We ran DFT-PBEsol on ordered Cs<sub>0.5</sub>Rb<sub>0.5</sub>AsO<sub>2</sub> (Pmc2<sub>1</sub>) and found that its formation energy from the elements is -1.5 eV/atom.

When a (100)-oriented surface of RuCo<sub>6</sub> (C2/m) (3.9 Å thick film) is calculated with RPBE, the net magnetization is 1.6 μ_B/atom.

When a (110)-oriented surface of ordered Sn<sub>0.5</sub>Si<sub>0.5</sub>C (I-42d) (6.7 Å thick film) is calculated with PET-OMat-S (machine-learned potential), the specific surface energy is 2.2 J/m2.

We ran SevenNet-l3i5 (machine-learned potential) on a (110)-oriented surface of ZnSe (6.0 Å thick film) and found that its specific surface energy is 0.4 J/m2. Measurements on it find a surface energy of 0.6 J/m² ((110) face, fracture energy, fracture experiments).

We ran PBEsol+D3(BJ) on Ga-site Sn in ordered Ga<sub>0.5</sub>Al<sub>0.5</sub>N (R3m) (1/7 substitution) (remark: doubtful: it includes the strain energy of another functional's geometry) and found that its energy of substitution is 2.9 eV.

We ran DFT-PBEsol on Na<sub>3</sub>P (Immm) and found that its G<sub>VRH</sub> is 14.76 GPa, its Hill Young's modulus E<sub>H</sub> is 37.86 GPa, its Poisson's ratio (Hill) is 0.282, its aggregate compressional wave velocity V<sub>P</sub> is 4.919 km s⁻¹, its transverse wave speed c<sub>T</sub> in a polycrystalline solid is 2.709 km s⁻¹ and its elastic-constant Debye temperature T<sub>D</sub> is 327.8 K.

We ran DFT-r2SCAN on a neutral Si-on-Ge antisite (site 3 of 7) in ordered Si<sub>0.125</sub>Ge<sub>0.875</sub> (P3m1) (in the silicon-rich limit, using a cell of 72 atoms) (remark: doubtful: it includes the strain energy of another functional's geometry) and found that its formation enthalpy is 0.0 eV.

When a (010)-oriented surface of Ag<sub>2</sub>CuAl (Cm) (4.4 Å thick film) is calculated with DFT (LDA) (remark: doubtful: it includes the strain energy of another functional's geometry), the specific surface energy is 1.8 J/m2.

We ran HSE06@PBE on a free-standing 2D crystal of orthorhombic GeSe (3 ML) and found that its ionization potential is 4.8 eV. Experiment gives GeSe (orthorhombic (GeS-type, Pnma)) an ionisation energy of 5.47 eV (photoemission).

When the (110) surface of IrSbS (Pmn21) (12.1 Å film) is calculated with DFT (LDA), the specific surface energy is 1.2 J/m2.

We ran WC on the (110) surface of ZnPb (Pm-3m) (7.8 Å film) and found that its calculated energy gap is 0.0 eV.

We ran DFT-PBE on P-site C in ordered AlP<sub>0.5</sub>As<sub>0.25</sub>Sb<sub>0.25</sub> (P-42m) (1/8 substitution) and found that its cell parameter a is 5.662 angstrom, its c-axis length is 5.702 angstrom, its mean dopant-site bond length (CN = 4) is 2.019 angstrom and its relative variation of the volume per atom is -3.424 %.

When AlB2As2P (P3m1) is calculated with DFT-PBE, the electronic density of states near the Fermi level (within about 0.4 eV) is 0.113 states/eV per atom.

When a neutral Be vacancy in Be4CuCd (F-43m) (24-atom cell) is calculated with WC (remark: doubtful), the electronic density of states near the Fermi level (within about 0.4 eV) is 0.143 states/eV per atom.

When a (001)-oriented surface of rock-salt ZrN (Fm-3m) (15.9 Å thick film) is calculated with DFT-PBE (remark: doubtful: it includes the strain energy of another functional's geometry), the specific surface energy is 1.3 J/m2.

When a sheet of Zn2GeP2Cl2 (C2) (1 layer) is calculated with PBE+D3(BJ) (remark: doubtful), the E<sub>vac</sub> − E<sub>CBM</sub> is 3.8 eV.

When Ge-site Al in ordered Ge<sub>1.5</sub>Si<sub>1.5</sub>N<sub>4</sub> (P31c) (1/6 substitution) is calculated with DFT-r2SCAN (remark: doubtful: the moment doesn't fit the electron count, so bands are partly filled on this k-mesh), the total magnetization of the cell is 0.511 Bohr magnetons and the maximum atom-resolved spin moment is 0.198 Bohr magnetons.

We ran DFT-PBEsol on monoclinic AlGaO<sub>3</sub> and found that its calculated energy gap is 3.3 eV. In experiments on AlGaO3 (alloy, R-3c), the band gap is 6.45 eV (film, XPS energy-loss onset).

When a (311)-oriented surface of diamond cubic Sn (H-passivated thin film, t = 10.0 Å) is calculated with DFT-PBE, the z<sub>max</sub> − z<sub>min</sub> of the non-H nuclei in the slab is 9.514 angstrom and the minimum interatomic distance excluding H atoms is 2.850 angstrom.

We ran SCAN on a (10-10)-oriented surface of 4H-SiC (P6<sub>3</sub>mc) (H-passivated thin film, t = 10.7 Å) and found that its calculated energy gap is 2.9 eV. Experiment gives bulk SiC (4H, P63mc) a band gap of 3.25 eV (300 K).

We ran DFT-r2SCAN on Ta substituting for Hf in SrHfO3 (Pnma) (1 in 8) (remark: doubtful) and found that its energy of substitution is 3.2 eV.

We ran HSE03 on Zn2SiGeAs4 (I-4) and found that its calculated widest DOS gap near the Fermi level E<sub>F</sub> is 1.254 eV and its calculated highest occupied to lowest unoccupied eigenvalue gap is 1.254 eV.

We ran DFT-PBE on Ni<sub>6</sub>TlAlN<sub>2</sub> (P4/mmm) and found that its electronic density of states near the Fermi level (within about 0.4 eV) is 0.613 states/eV per atom.

When TiNb<sub>7</sub>N<sub>8</sub> (Pmm2) is calculated with SCAN (remark: doubtful: it includes the strain energy of another functional's geometry), the formation energy from the elements is -1.4 eV/atom.

When CsTl<sub>3</sub>Pb<sub>4</sub>Br<sub>12</sub> (Pm) is calculated with DFT-PBE (remark: doubtful: the cell and its end members may not have kept one structure), the excess enthalpy over a mechanical mixture of Pnma CsPbBr<sub>3</sub> and Pnma TlPbBr<sub>3</sub> is 2.343 meV/atom.

When a neutral Fe self-interstitial in KFe<sub>2</sub>S<sub>3</sub> (Cmcm) (24-site supercell) is calculated with r2SCAN+rVV10, the electronic density of states near the Fermi level (within about 0.4 eV) is 0.541 states/eV per atom, the DOS spin polarization near E<sub>F</sub> is 15.05 %, the total magnetization of the cell is 21.39 Bohr magnetons and the maximum atom-resolved spin moment is 2.453 Bohr magnetons.

When a neutral P-on-Ga antisite in GaBP<sub>2</sub> (R3m) (28-site supercell) is calculated with DFT-PBEsol, the calculated widest DOS gap near the Fermi level E<sub>F</sub> is 0.274 eV and the calculated highest occupied to lowest unoccupied eigenvalue gap is 0.157 eV.

When the (100) surface of GeSiO4 (Cmmm) (9.2 Å film) is calculated with HSE06@PBE, the calculated energy gap is 4.2 eV.

We ran DFT-HSE06 on a (100)-oriented surface of In<sub>2</sub>GaAs<sub>3</sub> (Imm2) (8.4 Å thick film) and found that its E<sub>vac</sub> − E<sub>CBM</sub> is 3.6 eV.

We ran PBE+U+D3 on Bi substituting for Mg in cubic perovskite KMgF3 (Pm-3m) (1 in 7) and found that its total magnetization of the cell is 1 Bohr magnetons and its maximum atom-resolved spin moment is 0.482 Bohr magnetons.

We ran DFT (LDA) on a (0001)-oriented surface of hexagonal GeO<sub>2</sub> (7.5 Å thick film) (remark: doubtful) and found that its minimum interatomic distance is 1.718 angstrom.

When a (110)-oriented surface of NaC (I4<sub>1</sub>/acd) (4.7 Å thick film) is calculated with DFT-PBE, the E<sub>vac</sub> − E<sub>CBM</sub> is 0.9 eV.